First-principles data

Compound	Symmetry	Case	Functional	Remark	Result	measured
Pb10SSeTe8	C2/m	-	HSE06	-	computed E_g (direct) 0.755 eV	-
C2I4O2Pt2	C2/c, monoclinic	-0.8% biaxial strain in the (010) plane	HSE06+D3(BJ)	-	computed VBM–CBM gap 2.57 eV	-
Hf-Co-Sn compound HfCo2Sn	Pm-3m, cubic	-	PET-OMat-S (machine-learned potential)	-	transverse wave speed c_T in a polycrystalline solid 2.437 km s⁻¹; Debye temperature from elastic constants 323.8 K	-
OsBi6O12 (osmium bismuth oxide)	R-3, rhombohedral	-	rev-vdW-DF2	-	V/N 15.1 Å^3/atom	-
stibnite Sb2S3	Pnma	+2.25% shear strain between [001] and [010]	rev-vdW-DF2	-	hole effective mass (harmonic mean over directions) 0.915 m0; E_strained − E_unstrained 1.198 meV atom⁻¹; τ_shear 0.713 GPa	-
LiLu2FeO6 (lithium lutetium iron oxide)	R-3, rhombohedral	spins parallel	r2SCAN	-	net spin moment 0.30 μ_B/atom	-
ZrB (zirconium boride)	Pnma, orthorhombic	-	PBEsol	-	V/N 13.2 Å^3/atom	-
Hf5Ga2C3 (hafnium gallium carbide)	R-3m, rhombohedral	-	MACE-MPA-0 (machine-learned potential)	-	E_form -0.84 eV per atom	-
Nb2In	Cmcm	-	r2SCAN	-	lowest q = 0 optical phonon frequency ν_opt (minus sign if imaginary) 46.41 cm⁻¹	-
Mg3Mn3Se2Te4	P3m1, trigonal	-	HSE06	-	maximum site-projected spin moment 4.549 μ_B	-
MgPbZnSe3 (magnesium lead zinc selenide)	P63mc, hexagonal	at 6 GPa	HSE06	-	cell parameter a 3.999 Å; cell length c 22.30 Å; mass per unit volume 5.741 g/cm3; average distance from each atom to its closest neighbor 2.497 Å; average Pb-site bond length (4 nearest neighbors) 2.856 Å	-
delta-WN	P-6m2, hexagonal	-	optB88-vdW	-	V/N 10.3 Å^3/atom	volume = 10.23 Å³/atom (diffraction)
Pb4GeS5	I4, tetragonal	-0.8% biaxial strain in the (001) plane	r2SCAN	-	energy at which optical absorption first reaches 10 per micrometre 1.722 eV; optical reflectivity at a wavelength of 589 nm 44.11 %; real part of the complex refractive index at 589 nm 4.737; optical constant k at λ = 589 nm 0.996; real part of the complex refractive index at 193 nm 1.036; optical constant k at λ = 193 nm 1.833	-
V2GaC	P63/mmc	-1% biaxial strain in the (0001) plane	PBEsol+DMFT	-	computed VBM–CBM gap 0.00 eV	-
Ca2LaAgS4 (calcium lanthanum silver sulfide)	P2/m, monoclinic	-	r2SCAN	doubtful: it includes the strain energy of another functional's geometry	E_form -1.97 eV per atom	-
Mg3Zn3P4	P-43m	-	LDA	-	conduction-band effective mass 0.55 m0	-
Sn3S2Te4	P3m1, trigonal	-	r2SCAN+rVV10	-	V/N 29.3 Å^3/atom	-
Ir-Pt-Ni-Al compound IrPtNi3Al5	P4mm, tetragonal	+2.4% biaxial strain in the (001) plane	BLYP	-	N(E) within ~0.2 eV of E_F 0.350 states/eV per atom	-
K2CdGe	Cmcm	-	MVS	-	computed VBM–CBM gap 0.45 eV	-
Ba2HfOS3	Immm, orthorhombic	-	GW (G₀W₀@r2SCAN)	-	computed E_g (direct) 3.082 eV	-
TlMgSbBr6	P312, trigonal	at 0.5 GPa	r2SCAN	-	V/N 34.0 Å^3/atom	-
UNi5Al2	I4/mmm	-	PBEsol	-	mass per unit volume 9.580 g/cm3; average distance from each atom to its closest neighbor 2.528 Å; cell parameter a 3.836 Å; cell length c 13.79 Å; avg. 1NN shell distance (Ni site) 2.671 Å	-
Mo2WGe2 (molybdenum tungsten germanide)	P4/mbm, tetragonal	on the lattice of Ti2WGe2	LDA (VWN)	-	N(E) within ~0.2 eV of E_F 0.826 states/eV per atom	-
HfZrIr2Co2Tl2	P-4m2	-	r2SCAN	-	transverse wave speed c_T in a polycrystalline solid 2.026 km s⁻¹; Debye temperature from elastic constants 264.1 K	-
CuGa2AlO5 (copper gallium aluminum oxide)	P3m1, trigonal	-	BEEF-vdW	doubtful: it relaxed to a cell whose proportions differ from the given one's by over 8%	V/N 11.7 Å^3/atom	-
CsCuSe (cesium copper selenide)	P63/mmc, hexagonal	-	PBEsol	-	hole effective mass (harmonic mean over directions) 0.144 m0; polycrystalline shear modulus in the Voigt-Reuss-Hill approximation 22.37 GPa; E_VRH 56.25 GPa; single-crystal elastic constant C12 33.96 GPa; single-crystal elastic constant C13 14.80 GPa	-
Fe2S3 (iron sulfide)	P21/m, monoclinic	-	LDA	doubtful: it includes the strain energy of another functional's geometry	energy relative to the C2/m phase -199.5 meV atom⁻¹	-
MgZn3STe3	R3m	-	rMGGAC	-	hole effective mass (harmonic mean over directions) 0.377 m0	-
NiZr4N5 (nickel zirconium nitride)	I4/m, tetragonal	-	PET-OMat-S (machine-learned potential)	-	E_form -1.38 eV per atom	-
V2RuNi3	P4/mmm	-	PET-OMat-S (machine-learned potential)	-	bulk modulus B_0 206 GPa	-
Cd-Mo-Ir compound CdMoIr2	P4/mmm, tetragonal	-	PET-MAD-S 1.6 (machine-learned potential)	-	lowest q = 0 optical phonon frequency ν_opt (minus sign if imaginary) 103.1 cm⁻¹	-
InAlPSb	Pmc21, orthorhombic	-	PBEsol	-	conduction-band effective mass 0.11 m0	-